tetragonal Cu₅AuPt₄ (#123) was studied in EAM (force field), where its shear modulus (Hill average) equals 49.60 GPa, its Young's modulus (Hill average) equals 136.1 GPa, its elastic constant C11 equals 266.6 GPa, its elastic constant C12 equals 121.1 GPa, its elastic constant C13 equals 158.9 GPa and its elastic constant C33 equals 194.1 GPa.
Within r2SCAN meta-GGA, WAu5 (P-62m) (+1.2% biaxial strain in the (0001) plane) is found to have a lattice constant a of 5.028 Å, a lattice constant c of 4.741 Å, a density of 18.70 g/cm³, a mean distance to the nearest neighbour of 2.827 Å, a shortest distance from Au to its first shell of neighbours of 2.766 Å and a longest distance from Au to its first shell of neighbours of 2.974 Å.
Within PBEsol+DMFT, orthorhombic Ni₃PdFe₃Mn (#44) is found to have a computed band gap of 0.0 eV.
orthorhombic Pt₆Co₅Mo (#71) (at a pressure of 4 GPa) was studied in DFT (PBEsol), where its longest distance from Mo to its first shell of neighbours equals 2.662 Å and its change in volume equals -1.470 %.
Ge3Si3C4 (Imm2) (+2.25% shear strain between [010] and [100]) was studied in DFT (PBEsol), where its reflectance at 589 nm equals 19.05 %, its refractive index at 589 nm equals 2.405, its extinction coefficient at 589 nm equals 0.538, its refractive index at 193 nm equals 2.403 and its extinction coefficient at 193 nm equals 2.806.
Within HSE06 hybrid DFT, tetragonal RuLuCa₂O₆ (#123) is found to have a largest spin moment on one atom of 2.060 μB.
Within HSE06 hybrid DFT, monoclinic CuIn₄O₇ (#12) (at a pressure of 4 GPa) is found to have a density of states within about 0.4 eV of the Fermi level of 0.063 states/eV per atom.
trigonal AuYTe₂ (#164) was studied in PET-OMat-S+D3(BJ) (machine-learned potential), where its lowest optical phonon at the zone centre (negative if imaginary) equals 47.61 cm⁻¹.
Within DFT (PBEsol), orthorhombic Pd₃Ba₂As₃ (#71) is found to have a density of states within about 0.4 eV of the Fermi level of 0.392 states/eV per atom.
monoclinic Ge₂BiSbSe₆ (#8) was studied in DFT (PBEsol), where its mean distance from the Se site to its first shell of neighbours equals 2.829 Å.
Within DFT (PBEsol), trigonal LuLaGeN₂O₂ (#156) is found to have a volume of 16 Å³/atom.
Within MACE-MPA-0 (machine-learned potential), rhombohedral PtMnO₃ (#148) is found to have a shear modulus (Hill average) of 47.79 GPa, a Young's modulus (Hill average) of 131.2 GPa, a Poisson's ratio (Hill average) of 0.372, a longitudinal speed of sound in a polycrystal of 5.306 km/s, a transverse speed of sound in a polycrystal of 2.393 km/s and an elastic Debye temperature of 352.3 K.
monoclinic Tl₄Sc₂InLuSe₈ (#12) (at a pressure of 0.5 GPa) was studied in r2SCAN meta-GGA, where its reflectance at 589 nm equals 31.62 %, its refractive index at 589 nm equals 3.555, its extinction coefficient at 589 nm equals 0.213, its refractive index at 193 nm equals 1.175 and its extinction coefficient at 193 nm equals 2.048.
monoclinic PtNb (#10) ([001], [010] shear strain component = +2.25%) was studied in r2SCAN meta-GGA, where its computed band gap equals 0.0 eV. Measurements on unstrained PtNb (phase not stated) find a band gap of 0 eV (a metal, no gap).
rhombohedral WTiAg₂O₆ (#146) was studied in DFT (PBEsol), where its energy of formation equals -1.8 eV/atom.
Within DFT (PBEsol), Ir4Cu3Al (I4/mmm) is found to have an energy of formation of 0.0 eV/atom.
Within r2SCAN-L, cubic CdCu₇ (#225) is found to have a volume of 13 Å³/atom.
Within r2SCAN meta-GGA, tetragonal CuLaOS (#129) (keeping the LaCuOSe lattice) is found to have a mean electron mass of 0.48 m_e.
monoclinic C₁₄H₂₄Si₂ (#12) (at a pressure of 1 GPa) was studied in HSE06+D3, where its volume equals 9 Å³/atom. As measured, C14H24Si2 (C2/m) at ambient pressure has a volume of 10.27 Å³/atom (173 K, diffraction).
Within HSE06 hybrid DFT, trigonal TiMnSb₂ (#164) is found to have an energy of formation of -0.4 eV/atom.
trigonal V₃Se₄Te₂ (#156) (antiferromagnetic order between adjacent (112̄0) planes) was studied in rev-vdW-DF2 (remark: doubtful: the cells may differ in a second way, such as a distortion that only some of them made, so their differences needn't come from the stated change), where its energy relative to the ferromagnetic start equals 9.39 meV per V atom.
LaTlSeTe (P-6m2) was studied in r2SCAN meta-GGA, where its bulk modulus equals 36 GPa.
Within r2SCAN meta-GGA, tetragonal SnInAu (#99) (at a pressure of 4 GPa) is found to have a lattice constant a of 3.304 Å, a lattice constant c of 12.03 Å, a density of 10.89 g/cm³, a mean distance to the nearest neighbour of 3.008 Å and a mean distance from the Au site to its 12 nearest neighbours of 3.092 Å.
orthorhombic Al₅Ag₃ (#47) was studied in MS-PBEl, where its volume equals 17 Å³/atom.